Within WC, PbCl2-type calcium dichloride is found to have a volume of 22.0 Å³/atom. In the lab, CaCl2 (Pnnm) shows a volume of 28.09 Å³/atom (diffraction).